Relaxed structures from a DFT study of Fe on As's site in As2Te3 (C2/m)

They can include metastable forms and reference structures, such as a clean host or a free molecule. Learned potentials proposed many of the starting structures, and made any amorphous part.

A periodic cell (As19FeTe30, charge -1), relaxed in r2SCAN+rVV10:
50
Lattice="-0.8559 0 9.9521 7.3066 -10.0542 0.0239 7.3066 10.0542 0.0239" pbc="T T T"
Te 5.366 -6.007 0.328
Te 5.377 -1.997 0.272
Te 5.378 2.003 0.271
Te 5.367 6.018 0.325
Te 12.693 0.003 0.356
As 10.07 -4.055 1.386
As 10.14 0.001 1.419
As 10.067 4.059 1.382
As 2.892 -1.903 1.539
As 2.892 1.907 1.537
Te 7.55 0.001 2.716
Te 7.545 -4.089 2.783
Te 7.538 4.094 2.775
Te 7.774 -8.327 3.277
Te 3.747 -4.04 3.321
Te 10.985 -1.998 3.309
Te 3.721 0.002 3.348
Te 10.978 2.005 3.309
Te 3.756 4.043 3.32
Te 7.77 8.334 3.275
As 8.552 -2.017 4.224
As 8.543 2.021 4.216
As 8.636 -6.007 4.366
As 8.625 6.008 4.36
Fe 1.71 0.002 4.754
As 5.216 -2.004 5.638
As 5.21 2.013 5.638
As 5.229 -6.025 5.715
As 5.224 6.032 5.716
As 12.523 0.003 5.757
Te 2.619 -1.853 6.35
Te 2.614 1.857 6.353
Te 10.056 -3.974 6.551
Te 10.059 0.004 6.601
Te 10.061 3.982 6.551
Te 6.212 -3.958 7.14
Te 6.233 0.004 7.107
Te 6.212 3.963 7.137
Te 6.256 -8.047 7.213
Te 6.254 8.056 7.213
As 3.499 0 8.542
As 3.513 -4.055 8.638
As 10.832 -1.981 8.575
As 10.834 1.989 8.577
As 3.516 4.057 8.643
Te 8.303 -6.019 9.632
Te 8.301 -2.009 9.59
Te 1.032 0 9.642
Te 8.302 2.013 9.588
Te 8.3 6.023 9.625

A periodic cell (As19FeTe30, charge -1, net moment 2 μB), relaxed in r2SCAN+rVV10 with forces of up to 0.12 eV/Å left:
50
Lattice="-0.8559 0 9.9521 7.3066 -10.0542 0.0239 7.3066 10.0542 0.0239" pbc="T T T"
Te 5.38 -6.011 0.328
Te 5.349 -2.014 0.289
Te 12.704 0.003 0.33
Te 5.358 2.021 0.287
Te 5.378 6.023 0.327
As 10.094 -4.035 1.386
As 10.147 -0.001 1.421
As 10.096 4.038 1.392
As 2.883 -1.914 1.553
As 2.89 1.914 1.557
Te 7.579 0.001 2.725
Te 7.547 -4.056 2.781
Te 7.542 4.056 2.777
Te 7.701 -8.29 3.211
Te 7.684 8.294 3.212
Te 3.727 -4.047 3.338
Te 11.031 -1.991 3.309
Te 3.889 0.001 3.271
Te 11.031 2.001 3.309
Te 3.741 4.051 3.336
As 8.589 -2.011 4.222
As 8.588 2.01 4.218
As 8.601 -6.003 4.335
As 8.587 6.004 4.331
Fe 1.671 -0.003 4.706
As 5.175 -1.995 5.622
As 5.149 1.996 5.629
As 5.219 -6.021 5.733
As 5.212 6.03 5.725
As 12.557 0.005 5.775
Te 2.591 -1.866 6.395
Te 2.579 1.892 6.421
Te 10.043 -3.977 6.552
Te 10.079 0.007 6.604
Te 10.046 3.986 6.553
Te 6.198 -3.94 7.126
Te 6.216 0.004 7.088
Te 6.194 3.947 7.116
Te 6.256 -8.04 7.236
Te 6.251 8.049 7.233
As 3.519 -4.061 8.632
As 10.849 -1.977 8.566
As 3.502 -0.001 8.57
As 10.843 1.982 8.567
As 3.517 4.059 8.636
Te 8.309 -2 9.598
Te 8.307 2.003 9.592
Te 8.326 -6.027 9.656
Te 1.03 0.004 9.66
Te 8.332 6.037 9.662

A periodic cell (As19FeTe30, charge -1, net moment 4 μB), relaxed in r2SCAN+rVV10 with forces of up to 0.10 eV/Å left:
50
Lattice="-0.8559 0 9.9521 7.3066 -10.0542 0.0239 7.3066 10.0542 0.0239" pbc="T T T"
Te 5.411 -5.988 0.344
Te 5.341 -2.004 0.329
Te 5.34 2.014 0.326
Te 5.411 5.997 0.342
Te 12.757 0.003 0.374
As 10.149 -4.045 1.388
As 10.226 0.002 1.439
As 10.151 4.048 1.393
As 2.832 -1.969 1.501
As 2.834 1.972 1.499
Te 7.508 -3.974 2.733
Te 7.585 0.004 2.722
Te 7.508 3.978 2.736
Te 7.555 -8.159 3.039
Te 7.553 8.163 3.039
Te 3.755 0.003 3.297
Te 3.641 -4.033 3.38
Te 11.037 -2.014 3.358
Te 11.037 2.018 3.36
Te 3.642 4.036 3.377
As 8.577 -1.996 4.225
As 8.578 1.999 4.226
As 8.459 -5.978 4.252
As 8.457 5.982 4.254
Fe 1.454 0.001 4.473
As 5.28 -6.016 5.749
As 5.18 -1.997 5.693
As 5.176 2.003 5.689
As 5.278 6.024 5.747
As 12.557 0.004 5.774
Te 2.66 -1.951 6.492
Te 2.657 1.956 6.491
Te 10.111 -3.986 6.582
Te 10.104 0.005 6.633
Te 10.112 3.992 6.583
Te 6.229 0.004 7.144
Te 6.301 -8.041 7.228
Te 6.244 -3.952 7.197
Te 6.241 3.957 7.192
Te 6.302 8.047 7.227
As 3.536 -4.015 8.587
As 10.907 -2.001 8.595
As 3.501 0.001 8.573
As 10.907 2.008 8.596
As 3.534 4.021 8.585
Te 8.342 -6.021 9.633
Te 8.38 -1.987 9.614
Te 1.02 0 9.642
Te 8.381 1.994 9.615
Te 8.343 6.023 9.635

A periodic cell (As19FeTe30, charge +1, net moment 4 μB), relaxed in r2SCAN+rVV10 with forces of up to 0.15 eV/Å left:
50
Lattice="-0.8559 0 9.9521 7.3066 -10.0542 0.0239 7.3066 10.0542 0.0239" pbc="T T T"
Te 5.397 -6.031 0.346
Te 5.349 -2.021 0.278
Te 12.71 0.004 0.341
Te 5.355 2.026 0.28
Te 5.4 6.04 0.346
As 10.122 -3.995 1.439
As 10.126 0 1.409
As 10.119 3.999 1.439
As 2.844 -2.007 1.479
As 2.853 2.014 1.481
Te 7.561 0.001 2.676
Te 7.56 -4.044 2.8
Te 7.555 4.051 2.8
Te 7.689 -8.232 3.166
Te 7.689 8.242 3.17
Te 3.753 -4.051 3.315
Te 10.99 -1.985 3.337
Te 3.88 0.003 3.292
Te 10.988 1.99 3.332
Te 3.76 4.058 3.317
As 8.534 -1.987 4.223
As 8.533 1.99 4.221
As 8.641 -6.015 4.363
As 8.637 6.017 4.363
Fe 1.768 0.004 4.671
As 5.129 -1.966 5.607
As 5.125 1.971 5.604
As 5.21 -6.034 5.706
As 5.209 6.041 5.705
As 12.557 0.004 5.766
Te 2.558 -1.914 6.425
Te 2.554 1.917 6.421
Te 10.046 -3.976 6.573
Te 10.09 0.003 6.627
Te 10.044 3.977 6.57
Te 6.191 -3.946 7.104
Te 6.189 0.002 7.083
Te 6.193 3.95 7.097
Te 6.256 -8.031 7.225
Te 6.258 8.04 7.221
As 3.536 -4.109 8.606
As 10.865 -1.957 8.588
As 3.515 0.001 8.637
As 10.863 1.964 8.59
As 3.544 4.116 8.61
Te 8.316 -2.008 9.595
Te 8.316 2.01 9.596
Te 8.349 -6.029 9.693
Te 1.011 0.005 9.674
Te 8.343 6.031 9.69

A periodic cell (As19FeTe30, charge +3), relaxed in r2SCAN+rVV10 with forces of up to 0.12 eV/Å left:
50
Lattice="-0.8559 0 9.9521 7.3066 -10.0542 0.0239 7.3066 10.0542 0.0239" pbc="T T T"
Te 5.335 -1.996 0.218
Te 5.356 1.993 0.225
Te 5.398 -6.035 0.376
Te 12.679 0.006 0.404
Te 5.41 6.042 0.375
As 2.834 -2.004 1.322
As 2.863 2.017 1.348
As 10.126 -3.991 1.482
As 10.084 -0.001 1.457
As 10.115 3.99 1.477
Te 7.487 -0.005 2.689
Te 7.538 -4.099 2.783
Te 7.524 4.103 2.779
Te 3.702 -0.011 3.235
Te 7.801 -8.34 3.251
Te 3.737 -4.003 3.282
Te 3.745 4.007 3.292
Te 7.788 8.346 3.255
Te 10.886 -2.01 3.412
Te 10.871 2.014 3.404
As 8.418 -2.017 4.243
As 8.405 2.018 4.238
As 8.651 -6.019 4.368
As 8.645 6.021 4.359
Fe 1.795 0 4.62
As 5.246 -6.05 5.71
As 5.237 -1.984 5.666
As 5.239 1.982 5.661
As 5.25 6.059 5.718
As 12.589 0.002 5.788
Te 2.627 -1.862 6.296
Te 2.631 1.86 6.294
Te 10.081 -4.001 6.604
Te 10.072 3.999 6.586
Te 10.101 0.002 6.659
Te 6.276 -8.029 7.238
Te 6.195 -3.981 7.18
Te 6.222 -0.003 7.173
Te 6.197 3.977 7.177
Te 6.277 8.041 7.244
As 3.524 0.003 8.484
As 3.541 -4.185 8.591
As 10.878 -1.936 8.634
As 10.876 1.942 8.628
As 3.559 4.184 8.593
Te 1.011 0.01 9.543
Te 8.321 1.989 9.649
Te 8.295 5.971 9.643
Te 8.31 -5.981 9.662
Te 8.323 -2.004 9.652

A periodic cell (As19FeTe30, charge +3, net moment 2 μB), relaxed in r2SCAN+rVV10 with forces of up to 0.21 eV/Å left:
50
Lattice="-0.8559 0 9.9521 7.3066 -10.0542 0.0239 7.3066 10.0542 0.0239" pbc="T T T"
Te 5.35 -2.027 0.22
Te 5.372 2.046 0.218
Te 5.39 -6.051 0.365
Te 12.634 0.011 0.408
Te 5.402 6.066 0.361
As 2.871 -2.021 1.345
As 10.049 -0.01 1.415
As 2.904 2.038 1.375
As 10.105 -3.985 1.482
As 10.088 3.985 1.475
Te 7.443 -0.006 2.687
Te 7.568 -4.129 2.826
Te 7.557 4.125 2.837
Te 3.954 -0.018 3.167
Te 7.772 -8.319 3.272
Te 3.808 -4.034 3.252
Te 3.823 4.036 3.279
Te 7.759 8.324 3.269
Te 10.904 -1.97 3.388
Te 10.899 1.994 3.372
As 8.429 -2.008 4.234
As 8.433 2.006 4.235
As 8.756 -6.039 4.416
As 8.755 6.053 4.408
Fe 1.908 -0.004 4.642
As 5.156 1.992 5.638
As 5.198 -6.068 5.68
As 5.163 -1.989 5.651
As 5.197 6.08 5.672
As 12.553 0.008 5.773
Te 2.579 -1.92 6.401
Te 2.579 1.916 6.398
Te 10.033 -3.948 6.576
Te 10.062 0.012 6.635
Te 10.027 3.964 6.567
Te 6.186 -3.992 7.107
Te 6.192 0.002 7.125
Te 6.182 3.997 7.089
Te 6.238 -8.028 7.231
Te 6.237 8.044 7.226
As 3.519 -4.208 8.588
As 10.86 -1.948 8.627
As 3.556 0.014 8.591
As 10.838 1.941 8.618
As 3.542 4.203 8.591
Te 8.297 -2.023 9.619
Te 1.037 0.017 9.612
Te 8.283 2.009 9.614
Te 8.305 5.993 9.65
Te 8.331 -5.991 9.674

A periodic cell (As19FeTe30, charge -3), relaxed in r2SCAN+rVV10 with forces of up to 0.16 eV/Å left:
50
Lattice="-0.8559 0 9.9521 7.3066 -10.0542 0.0239 7.3066 10.0542 0.0239" pbc="T T T"
Te 5.344 -1.995 0.274
Te 5.336 1.981 0.269
Te 5.379 -6.032 0.365
Te 12.69 -0.01 0.367
Te 5.373 6.02 0.363
As 10.03 -4.055 1.36
As 10.103 -0.006 1.43
As 10.034 4.045 1.357
As 2.819 -1.916 1.474
As 2.809 1.896 1.471
Te 7.495 -0.005 2.708
Te 7.457 -4.104 2.763
Te 7.462 4.087 2.759
Te 3.708 -0.008 3.235
Te 7.725 -8.39 3.278
Te 3.655 -4.026 3.314
Te 10.921 -2.009 3.32
Te 10.921 1.996 3.322
Te 3.657 4.006 3.31
Te 7.731 8.371 3.277
As 8.463 -2.036 4.178
As 8.464 2.029 4.177
As 8.531 -6.025 4.298
As 8.53 6.009 4.302
Fe 1.764 -0.008 4.722
As 5.319 -2.011 5.688
As 5.305 2.004 5.688
As 5.307 -6.05 5.766
As 12.6 -0.011 5.837
As 5.291 6.028 5.762
Te 2.678 -1.851 6.294
Te 2.668 1.83 6.301
Te 10.11 -3.985 6.521
Te 10.125 3.969 6.522
Te 10.117 -0.006 6.607
Te 6.281 -3.965 7.17
Te 6.29 0 7.164
Te 6.274 3.955 7.17
Te 6.31 8.024 7.248
Te 6.319 -8.044 7.251
As 3.485 -0.007 8.466
As 10.854 -1.987 8.59
As 10.86 1.973 8.593
As 3.553 -4.077 8.665
As 3.542 4.061 8.67
Te 8.27 -6.017 9.566
Te 8.292 -2.011 9.574
Te 0.975 -0.014 9.581
Te 8.296 1.997 9.568
Te 8.278 5.999 9.562

A periodic cell (As19FeTe30, charge -3, net moment 4 μB), relaxed in r2SCAN+rVV10 with forces of up to 0.14 eV/Å left:
50
Lattice="-0.8559 0 9.9521 7.3066 -10.0542 0.0239 7.3066 10.0542 0.0239" pbc="T T T"
Te 5.305 -2.018 0.348
Te 5.296 2.034 0.344
Te 5.399 -5.993 0.384
Te 12.743 -0.003 0.397
Te 5.384 5.993 0.378
As 10.075 -4.048 1.356
As 10.184 0.007 1.447
As 10.097 4.054 1.359
As 2.753 -1.964 1.488
As 2.748 1.958 1.492
Te 7.399 -3.999 2.703
Te 7.5 0.01 2.66
Te 7.41 4.002 2.696
Te 7.504 -8.246 3.087
Te 7.51 8.242 3.087
Te 3.742 0.001 3.215
Te 3.545 -4.026 3.37
Te 10.931 -1.997 3.352
Te 10.937 2.009 3.352
Te 3.538 4.029 3.361
As 8.361 -5.995 4.21
As 8.454 -2.001 4.15
As 8.46 2.017 4.154
As 8.367 5.998 4.213
Fe 1.557 0.005 4.56
As 5.462 -6.029 5.839
As 5.319 -1.966 5.776
As 12.699 -0.006 5.835
As 5.297 1.977 5.764
As 5.427 6.034 5.826
Te 10.213 -3.97 6.515
Te 2.743 -1.944 6.466
Te 2.725 1.941 6.464
Te 10.245 3.981 6.517
Te 10.21 0.005 6.628
Te 6.344 -3.934 7.235
Te 6.3 0.019 7.24
Te 6.32 3.949 7.223
Te 6.395 -8.078 7.276
Te 6.386 8.066 7.271
As 3.591 -4.044 8.615
As 10.908 -1.988 8.598
As 3.487 0.002 8.586
As 10.919 1.987 8.591
As 3.566 4.049 8.609
Te 8.311 -6.004 9.579
Te 8.351 -1.982 9.564
Te 0.969 -0.005 9.588
Te 8.365 1.998 9.558
Te 8.332 6.007 9.572

A periodic cell (As19FeTe30, charge -2, net moment 1 μB), relaxed in r2SCAN+rVV10:
50
Lattice="-0.8559 0 9.9521 7.3066 -10.0542 0.0239 7.3066 10.0542 0.0239" pbc="T T T"
Te 5.37 -6.015 0.348
Te 5.327 -2.014 0.3
Te 12.7 0.003 0.346
Te 5.325 2.017 0.3
Te 5.37 6.026 0.348
As 10.06 -4.047 1.385
As 10.133 0.002 1.447
As 10.061 4.053 1.384
As 2.841 -1.907 1.535
As 2.835 1.916 1.533
Te 7.549 0.001 2.734
Te 7.507 -4.055 2.785
Te 7.506 4.063 2.776
Te 7.672 -8.333 3.237
Te 3.883 0.003 3.215
Te 7.675 8.339 3.233
Te 3.68 -4.026 3.321
Te 11.006 -2.006 3.314
Te 11.002 2.011 3.314
Te 3.684 4.03 3.321
As 8.56 -2.014 4.215
As 8.552 2.023 4.209
As 8.554 -6.018 4.309
As 8.549 6.024 4.305
Fe 1.755 0.002 4.731
As 5.276 -2 5.709
As 5.278 2.013 5.707
As 5.289 -6.03 5.78
As 12.6 0.005 5.808
As 5.286 6.036 5.778
Te 2.655 -1.896 6.366
Te 2.652 1.89 6.36
Te 10.092 -3.979 6.526
Te 10.095 3.983 6.527
Te 10.113 0.004 6.598
Te 6.258 -3.957 7.196
Te 6.271 0.006 7.17
Te 6.259 3.968 7.197
Te 6.277 -8.042 7.269
Te 6.279 8.051 7.265
As 3.53 -4.062 8.643
As 10.841 -1.975 8.579
As 3.49 0.004 8.56
As 10.842 1.985 8.581
As 3.536 4.069 8.648
Te 8.305 -6.008 9.605
Te 8.296 -1.995 9.593
Te 0.998 0.003 9.608
Te 8.297 2 9.595
Te 8.299 6.01 9.6

A periodic cell (As19FeTe30, charge -2, net moment 3 μB), relaxed in r2SCAN+rVV10:
50
Lattice="-0.8559 0 9.9521 7.3066 -10.0542 0.0239 7.3066 10.0542 0.0239" pbc="T T T"
Te 5.316 -2.016 0.34
Te 5.314 2.032 0.332
Te 5.379 -6.012 0.361
Te 12.712 0.005 0.372
Te 5.369 6.018 0.354
As 10.089 -4.055 1.386
As 10.148 0.005 1.434
As 10.1 4.059 1.389
As 2.79 -1.974 1.493
As 2.79 1.974 1.494
Te 7.45 -4.005 2.725
Te 7.523 0.009 2.694
Te 7.454 4.011 2.721
Te 7.569 -8.223 3.09
Te 7.563 8.218 3.101
Te 3.796 0.006 3.199
Te 10.971 -2.005 3.318
Te 10.975 2.013 3.321
Te 3.612 -4.039 3.355
Te 3.601 4.042 3.356
As 8.429 -5.998 4.242
As 8.51 -2.005 4.177
As 8.516 2.019 4.18
As 8.441 5.997 4.245
Fe 1.611 -0.01 4.581
As 5.375 -6.042 5.796
As 5.307 -1.982 5.77
As 12.633 -0.001 5.838
As 5.296 1.997 5.763
As 5.351 6.041 5.787
Te 2.744 -1.951 6.448
Te 2.733 1.956 6.433
Te 10.155 -3.978 6.52
Te 10.176 3.992 6.521
Te 10.145 0.008 6.595
Te 6.303 -3.973 7.234
Te 6.307 0.01 7.229
Te 6.287 3.988 7.228
Te 6.337 -8.054 7.285
Te 6.326 8.048 7.285
As 3.555 -4.044 8.614
As 10.862 -1.984 8.59
As 3.495 0.003 8.58
As 10.869 1.985 8.584
As 3.533 4.042 8.607
Te 8.31 -6.012 9.586
Te 8.317 -1.994 9.582
Te 0.991 -0.004 9.604
Te 8.328 2.003 9.576
Te 8.323 6.017 9.586

A periodic cell (As19FeTe30, charge -2, net moment 5 μB), relaxed in r2SCAN+rVV10:
50
Lattice="-0.8559 0 9.9521 7.3066 -10.0542 0.0239 7.3066 10.0542 0.0239" pbc="T T T"
Te 5.319 -2.024 0.347
Te 5.314 2.036 0.345
Te 5.397 -6.001 0.364
Te 12.725 0 0.395
Te 5.387 6.005 0.36
As 10.118 -4.053 1.387
As 10.172 0.003 1.42
As 10.13 4.057 1.393
As 2.795 -1.975 1.495
As 2.794 1.973 1.5
Te 7.437 -3.997 2.698
Te 7.507 0.009 2.666
Te 7.448 4.004 2.703
Te 7.517 -8.2 3.06
Te 7.521 8.198 3.062
Te 10.949 -2.005 3.348
Te 3.737 0.002 3.26
Te 10.955 2.012 3.346
Te 3.58 -4.037 3.381
Te 3.576 4.043 3.377
As 8.391 -5.98 4.225
As 8.481 -1.998 4.164
As 8.488 2.007 4.17
As 8.398 5.986 4.232
Fe 1.48 0.002 4.511
As 5.4 -6.027 5.806
As 5.299 -1.977 5.767
As 12.675 0 5.829
As 5.286 1.985 5.76
As 5.388 6.032 5.8
Te 10.186 -3.978 6.53
Te 2.746 -1.955 6.464
Te 2.734 1.959 6.461
Te 10.197 3.987 6.535
Te 10.189 0.006 6.602
Te 6.304 -3.957 7.236
Te 6.293 0.011 7.229
Te 6.296 3.966 7.231
Te 6.356 -8.054 7.278
Te 6.351 8.053 7.275
As 3.551 -4.031 8.59
As 10.893 -1.994 8.591
As 3.506 0.003 8.586
As 10.898 1.997 8.59
As 3.54 4.035 8.584
Te 8.328 -6.014 9.592
Te 8.351 -1.99 9.572
Te 1.005 -0.003 9.617
Te 8.36 1.999 9.572
Te 8.335 6.016 9.594

A periodic cell (As19FeTe30, net moment 3 μB), relaxed in r2SCAN+rVV10 with forces of up to 0.18 eV/Å left:
50
Lattice="-0.8559 0 9.9521 7.3066 -10.0542 0.0239 7.3066 10.0542 0.0239" pbc="T T T"
Te 5.395 -6.015 0.336
Te 5.351 -2.006 0.276
Te 12.716 0.003 0.332
Te 5.35 2.011 0.279
Te 5.393 6.024 0.337
As 10.1 -4.017 1.409
As 10.144 0.002 1.41
As 10.102 4.021 1.409
As 2.869 -1.96 1.532
As 2.87 1.966 1.534
Te 7.573 0.001 2.692
Te 7.568 -4.058 2.791
Te 7.567 4.065 2.788
Te 7.703 -8.245 3.211
Te 7.704 8.251 3.213
Te 3.768 -4.045 3.332
Te 11.017 -1.987 3.321
Te 3.932 0.001 3.271
Te 11.018 1.993 3.321
Te 3.771 4.05 3.331
As 8.568 -2.002 4.218
As 8.567 2.006 4.215
As 8.659 -5.999 4.372
As 8.656 6.001 4.37
Fe 1.748 0.002 4.657
As 5.102 -1.977 5.608
As 5.097 1.984 5.607
As 5.193 -6.014 5.7
As 5.188 6.019 5.698
As 12.552 0.005 5.767
Te 2.521 -1.909 6.417
Te 2.516 1.913 6.414
Te 10.032 -3.968 6.574
Te 10.083 0.003 6.622
Te 10.034 3.976 6.572
Te 6.182 -3.934 7.101
Te 6.163 0.004 7.066
Te 6.181 3.939 7.097
Te 6.249 -8.015 7.217
Te 6.247 8.022 7.213
As 3.526 -4.085 8.638
As 10.866 -1.962 8.572
As 3.508 0.001 8.62
As 10.865 1.971 8.571
As 3.53 4.089 8.641
Te 8.323 -2.008 9.586
Te 8.324 2.014 9.584
Te 8.334 -6.029 9.687
Te 1.029 0.004 9.691
Te 8.33 6.033 9.686

A periodic cell (As19FeTe30, net moment 5 μB), relaxed in r2SCAN+rVV10:
50
Lattice="-0.8559 0 9.9521 7.3066 -10.0542 0.0239 7.3066 10.0542 0.0239" pbc="T T T"
Te 5.404 -6.007 0.347
Te 5.328 -2.01 0.286
Te 5.333 2.015 0.283
Te 5.406 6.019 0.344
Te 12.741 0.003 0.366
As 10.138 -4.008 1.426
As 10.178 0.001 1.429
As 10.136 4.011 1.427
As 2.819 -2.008 1.48
As 2.824 2.014 1.477
Te 7.585 0.002 2.716
Te 7.546 -4.013 2.776
Te 7.544 4.017 2.778
Te 7.637 -8.191 3.122
Te 7.635 8.198 3.127
Te 3.723 -4.042 3.333
Te 3.865 0.003 3.277
Te 3.726 4.045 3.333
Te 11.037 -1.998 3.351
Te 11.035 2.002 3.351
As 8.578 -1.998 4.229
As 8.576 2 4.229
As 8.582 -6 4.321
As 8.58 6.003 4.322
Fe 1.724 0.004 4.624
As 5.11 -1.983 5.621
As 5.107 1.988 5.618
As 5.227 -6.031 5.718
As 5.227 6.039 5.716
As 12.549 0.005 5.764
Te 2.569 -1.951 6.456
Te 2.567 1.956 6.457
Te 10.063 -3.972 6.58
Te 10.095 0.003 6.635
Te 10.062 3.977 6.579
Te 6.198 -3.946 7.126
Te 6.16 0.003 7.085
Te 6.197 3.95 7.121
Te 6.269 -8.035 7.222
Te 6.27 8.043 7.219
As 3.544 -4.088 8.599
As 10.889 -1.97 8.595
As 3.476 0 8.613
As 10.888 1.979 8.595
As 3.549 4.094 8.599
Te 8.352 -1.998 9.609
Te 8.352 2.001 9.609
Te 8.348 -6.011 9.671
Te 0.991 0.002 9.67
Te 8.345 6.014 9.672

A periodic cell (As19FeTe30, charge +2, net moment 3 μB), relaxed in r2SCAN+rVV10:
50
Lattice="-0.8559 0 9.9521 7.3066 -10.0542 0.0239 7.3066 10.0542 0.0239" pbc="T T T"
Te 5.374 -6.052 0.349
Te 5.372 -2.033 0.262
Te 12.642 0.002 0.342
Te 5.375 2.038 0.26
Te 5.379 6.062 0.347
As 2.895 -2.009 1.442
As 10.069 0 1.411
As 2.902 2.016 1.439
As 10.108 -3.989 1.46
As 10.102 3.992 1.461
Te 7.486 0.001 2.703
Te 7.544 -4.083 2.79
Te 7.534 4.086 2.793
Te 7.731 -8.275 3.186
Te 7.725 8.284 3.193
Te 3.753 -4.044 3.308
Te 10.939 -2 3.346
Te 3.953 0.006 3.274
Te 10.937 2.006 3.345
Te 3.762 4.05 3.308
As 8.482 -2.01 4.226
As 8.481 2.01 4.226
As 8.65 -6.026 4.363
As 8.642 6.027 4.364
Fe 1.815 0.004 4.665
As 5.178 -1.958 5.643
As 5.17 1.964 5.638
As 5.216 -6.038 5.702
As 5.216 6.046 5.7
As 12.554 0.007 5.759
Te 2.601 -1.916 6.417
Te 2.597 1.919 6.421
Te 10.045 -3.986 6.563
Te 10.077 0.004 6.603
Te 10.042 3.989 6.562
Te 6.205 -3.97 7.12
Te 6.228 0.003 7.137
Te 6.2 3.972 7.117
Te 6.245 -8.037 7.23
Te 6.248 8.05 7.224
As 3.532 -4.141 8.601
As 10.838 -1.96 8.573
As 3.55 0.001 8.617
As 10.833 1.968 8.576
As 3.539 4.148 8.6
Te 8.297 -2.013 9.604
Te 1.046 0.003 9.644
Te 8.293 2.016 9.605
Te 8.343 -6.044 9.691
Te 8.339 6.05 9.69

A periodic cell (As19FeTe30, charge -1), relaxed in r2SCAN+rVV10 with forces of up to 0.15 eV/Å left:
50
Lattice="-0.8559 0 9.9521 7.3066 -10.0542 0.0239 7.3066 10.0542 0.0239" pbc="T T T"
Te 5.337 -1.833 0.201
Te 5.342 1.837 0.21
Te 5.423 -6.013 0.382
Te 12.702 0 0.411
Te 5.422 6.009 0.378
As 10.209 -4.031 1.419
As 2.874 -1.972 1.392
As 10.197 0.001 1.448
As 2.877 1.969 1.39
As 10.208 4.032 1.421
Te 7.443 -4.041 2.717
Te 7.422 -0.001 2.716
Te 7.439 4.043 2.719
Te 7.467 -8.049 2.79
Te 7.462 8.05 2.791
Te 3.72 -4.013 3.412
Te 10.922 -2.016 3.447
Te 3.65 -0.003 3.42
Te 10.92 2.014 3.448
Te 3.724 4.009 3.414
As 8.416 -2.029 4.2
As 1.16 -0.002 4.247
As 8.413 2.026 4.199
As 8.541 -6.072 4.267
As 8.537 6.07 4.267
As 5.255 -2.091 5.621
As 5.253 2.086 5.626
As 5.263 -6.056 5.756
As 12.564 -0.001 5.798
As 5.258 6.056 5.754
Te 10.099 -4.022 6.648
Te 10.102 4.022 6.646
Te 10.122 -0.001 6.677
Te 2.872 -1.852 6.78
Te 2.862 1.853 6.771
Te 6.277 -4.02 7.203
Te 5.9 -0.006 7.231
Te 6.274 4.019 7.198
Te 6.26 -8.047 7.266
Te 6.259 8.045 7.264
Fe 3.685 0.008 8.449
As 3.61 -3.997 8.58
As 10.9 -2.016 8.605
As 10.9 2.016 8.603
As 3.608 3.991 8.577
Te 8.394 -6.057 9.636
Te 1.344 -0.001 9.554
Te 8.393 6.054 9.636
Te 8.389 -2.022 9.655
Te 8.388 2.018 9.652

A periodic cell (As19FeTe30, charge -1, atomic moments summing to 3.6 μB), relaxed in r2SCAN+rVV10:
50
Lattice="-0.8559 0 9.9521 7.3066 -10.0542 0.0239 7.3066 10.0542 0.0239" pbc="T T T"
Te 5.434 -1.965 0.276
Te 5.411 1.955 0.271
Te 5.386 -6.063 0.363
Te 5.39 6.069 0.37
Te 12.653 0.004 0.452
As 10.162 -4.02 1.436
As 2.934 -1.968 1.384
As 10.125 0.007 1.432
As 2.93 1.975 1.415
As 10.164 4.036 1.43
Te 7.361 0.011 2.648
Te 7.46 -4.101 2.742
Te 7.457 4.104 2.743
Te 7.548 -8.045 2.876
Te 7.553 8.038 2.862
Te 3.757 -4.061 3.39
Te 10.852 -1.992 3.419
Te 3.744 -0.001 3.403
Te 10.857 2.001 3.414
Te 3.775 4.064 3.417
As 8.349 -2.015 4.163
As 8.357 2.026 4.165
As 8.626 -6.069 4.346
As 1.272 -0.005 4.291
As 8.618 6.072 4.346
As 5.228 -2.109 5.609
As 5.191 2.077 5.626
As 5.281 -6.069 5.77
As 12.582 -0.002 5.815
As 5.266 6.045 5.764
Te 10.104 -3.989 6.638
Te 2.807 -1.963 6.624
Te 10.102 0.001 6.617
Te 2.77 1.969 6.641
Te 10.115 3.99 6.633
Te 6.065 -0.018 7.132
Te 6.299 -4.034 7.192
Te 6.281 4.009 7.189
Te 6.271 -8.066 7.305
Te 6.27 8.053 7.288
Fe 3.668 0.001 8.473
As 3.617 -4.043 8.567
As 10.862 -1.987 8.61
As 10.85 1.982 8.611
As 3.611 4.05 8.593
Te 8.387 -6.059 9.646
Te 8.341 -2.022 9.622
Te 1.193 0.013 9.645
Te 8.329 2.012 9.613
Te 8.393 6.063 9.621

A periodic cell (As19FeTe30, charge +1, atomic moments summing to 2 μB), relaxed in r2SCAN+rVV10 with forces of up to 0.16 eV/Å left:
50
Lattice="-0.8559 0 9.9521 7.3066 -10.0542 0.0239 7.3066 10.0542 0.0239" pbc="T T T"
Te 5.375 -1.878 0.243
Te 5.376 1.879 0.242
Te 5.393 -6.026 0.374
Te 12.712 -0.001 0.408
Te 5.402 6.027 0.366
As 10.176 -3.978 1.405
As 2.904 -1.994 1.439
As 2.905 2.003 1.433
As 10.164 3.977 1.403
As 10.207 0 1.464
Te 7.435 -4.034 2.71
Te 7.436 -0.005 2.719
Te 7.429 4.033 2.711
Te 7.5 -8.032 2.759
Te 7.499 8.033 2.763
Te 3.691 -4.013 3.414
Te 3.66 -0.003 3.414
Te 3.693 4.007 3.411
Te 10.913 -2.034 3.459
Te 10.903 2.029 3.461
As 8.404 -2.033 4.201
As 1.176 0.001 4.221
As 8.394 2.026 4.199
As 8.512 -6.064 4.27
As 8.509 6.062 4.273
As 5.224 -2.117 5.633
As 5.24 2.109 5.644
As 5.281 -6.047 5.776
As 12.604 0.005 5.789
As 5.292 6.048 5.778
Te 10.119 -4.024 6.641
Te 10.149 0 6.646
Te 10.11 4.019 6.643
Te 2.83 -1.875 6.718
Te 2.839 1.869 6.717
Te 6.292 -4.005 7.212
Te 5.935 -0.004 7.248
Te 6.3 4.004 7.222
Te 6.299 -8.046 7.262
Te 6.3 8.053 7.261
Fe 3.616 -0.002 8.467
As 3.59 -4.072 8.579
As 10.92 -1.982 8.583
As 10.921 1.987 8.588
As 3.598 4.072 8.578
Te 8.383 -6.034 9.647
Te 8.398 -1.993 9.641
Te 1.278 -0.004 9.574
Te 8.396 1.987 9.639
Te 8.376 6.03 9.649
